Computed values

According to PW91, ordered GeS0.5Se0.5 [#123] has a G_Hill of 42.11 GPa, a Hill-averaged Young's modulus of 102.0 GPa, an elastic modulus C11 of 120.6 GPa, an elastic modulus C12 of 58.36 GPa, an elastic modulus C13 of 4.28 GPa and an elastic modulus C33 of 154.8 GPa.
At the DFT (LDA) level, Ba2F2ClI [#99] (uniaxial ε_[110] = +1%, ε⊥ = 0) shows a strain energy of 0.645 meV/atom and a uniaxial stress (+ tensile, − compressive) of 0.815 GPa.
According to DFT-PBE, GaAlPSb [P3m1] has an E_f of -0.26 eV atom⁻¹.
At the rev-vdW-DF2 level, ordered W0.25Mo0.75Se0.25Te1.75 [#6] (+1.6% isotropic strain within the (001) plane) shows a mean density of states in a window of roughly ±0.4 eV centred on EF of 0.374 states/eV per atom and a mean in-plane stress σ∥ (positive = tensile) of 2.237 GPa.
At the DFT-PBEsol level, aluminum orthoniobate [#2] shows a static dielectric constant ε0 of 16.9. Measurements on AlNbO4 (C2/m) find a static permittivity of 12 (ceramic, microwave frequency).
At the Tersoff (force field) level, silicon(IV) oxide [#15] (ε_[010] = -3%, uniaxial) shows a strain energy of 2.960 meV/atom and a uniaxial stress (+ tensile, − compressive) of -1.971 GPa.
At the PBE0@PBE level, Ga3AlN4 [P-43m] shows a calculated direct gap Eg,dir of 4.309 eV. Measurements on Ga3AlN4 (alloy, P63mc) find a band gap of 3.95 eV (film, 106 nm, 300 K, spectroscopic ellipsometry).
According to PET-OMat-S (machine-learned potential), ordered CuCl0.5I0.5 [#166] has a lowest zone-centre optic mode frequency (negative when imaginary) of -91.68 cm^-1.
According to DFT (LDA), ZrPtGe [F-43m] (remark: without LO-TO splitting) has a highest phonon wavenumber at q = 0 (without LO–TO splitting) of 218 cm^-1.
According to DFT-PBEsol, SnGe2O6 [C222] has an E_f of -1.52 eV atom⁻¹.
According to DFT-PBEsol, ordered Sn0.25Si0.75O2 [#10] (ε_[001] = +1.5%, uniaxial) (remark: without LO-TO splitting) has a highest phonon wavenumber at q = 0 (without LO–TO splitting) of 910 cm^-1.
According to DFT-PBE, HfSiC2 [#156] has an E_f of -0.11 eV atom⁻¹.
According to DFT (r2SCAN), NbSiC2 [#156] has a mean density of states in a window of roughly ±0.2 eV centred on EF of 0.214 states/eV per atom.
At the rev-vdW-DF2 level, a sheet of Hf3TiSe8 (+1% uniaxial strain in its plane, at right angles to a shortest lattice vector, other dimensions held) (remark: doubtful: the gap is so narrow that the bands may be inverted) shows a hole effective mass (harmonic mean over directions) of 0.139 m₀.
According to HSE06@PBE, ordered Zr0.5Hf0.5O2 [#115] (-1% isotropic strain within the (001) plane) has a calculated energy gap of 6.36 eV.
According to DFT-PBEsol, ordered Na0.5Li0.5GaSe2 [#20] (uniaxial ε_[010] = +1.5%, ε⊥ = 0) has a hole effective mass (harmonic mean over directions) of 0.700 m₀, a strain energy of 0.656 meV/atom and a uniaxial stress (+ tensile, − compressive) of 0.549 GPa.
At the DFT-PBEsol level, gamma-Zn3P2O8 shows a volume of 12.3 A^3/atom. Measurements on Zn3P2O8 (C2/c) find a volume of 12.80 Å³/atom (diffraction).
According to MACE-MPA-0 (machine-learned potential), Ga3PAsSb [#8] has an E_f of -0.30 eV atom⁻¹.
According to DFT (r2SCAN), cubic aluminium antimonide (remark: without LO-TO splitting) has a highest phonon wavenumber at q = 0 (without LO–TO splitting) of 314 cm^-1. Experiment gives it a highest zone-centre phonon of 319 cm⁻¹ (infrared reststrahlen reflectivity).
According to DFT-PBEsol, W3MoO12 [P4mm] (-1.5% biaxial strain in the (001) plane) (remark: doubtful) has a strain energy of 9.045 meV/atom.
At the GFN1-xTB (tight binding) level, face-centered cubic titanium shows an energy with respect to the hexagonal close-packed structure of -11.79 meV/atom.
At the hybrid DFT (HSE06) level, AsSbSeTe2 [#8] (remark: doubtful: the step to a band edge, which was taken from another method's bands, may not hold here) shows a calculated direct gap Eg,dir of 0.510 eV.
At the DFT (LDA) level, Fe4Co3Pd [#229] shows a cell parameter a of 5.648 Å, a calculated density of 9.340 g/cm³ and a mean distance to the closest neighbouring atom of 2.445 Å.
According to GFN1-xTB (tight binding), 14H-carborundum [#156] (+2% isotropic strain within the (0001) plane) has a me* of 0.64 m₀. Measurements on unstrained SiC (α, P63mc) find an electron mass of 0.6 m_e (averaged effective mass).
According to DFT-PBEsol, Cu4TiS4 [I-42m] (-4.5% biaxial strain in the (001) plane, other dimensions held) (remark: doubtful) has a hole effective mass (harmonic mean over directions) of 1.261 m₀.
At the DFT-PBE level, Ba2PbZr3O9 [#123] (under an applied pressure of 5 GPa) (remark: doubtful) shows a me* of 0.59 m₀.
At the DFT-PBEsol level, ordered In0.75Ga0.25As0.25Sb0.75 [#8] (ε_[100] = +1.5%, uniaxial) shows a longest In–X distance (X = first-shell neighbor) of 2.848 Å and an average lateral strain of -0.343 %.
At the DFT-PBEsol level, L21 YbAu2In (-0.75% isotropic strain within the (111) plane) (remark: 4f levels left out) shows a calculated energy gap of 0.00 eV.
At the PBE+D3(BJ) level, GeSSe [#156] shows a G_Hill of 22.29 GPa, a Hill-averaged Young's modulus of 56.36 GPa, an elastic modulus C11 of 127.1 GPa, an elastic modulus C12 of 43.86 GPa, an elastic modulus C13 of 16.24 GPa and an elastic modulus C33 of 34.52 GPa.
At the HSE06@PBE level, KBiHf2O6 [Amm2] (started as Amm2) shows a calculated energy gap of 5.10 eV.
According to DFT-PBE, B2 iron rhodium [#221] has a total magnetic moment per atom of 2.11 μ_B/atom. Experimentally, FeRh (Pm-3m) has a saturation moment per atom of 1.85 μB (CsCl-type, polycrystal, 52.0 at.% Rh; high-temperature ferromagnetic phase, extrapolated to 0 K, magnetization).
At the optB86b-vdW level, Mo2Pt [#155] shows a mean density of states in a window of roughly ±0.2 eV centred on EF of 0.842 states/eV per atom.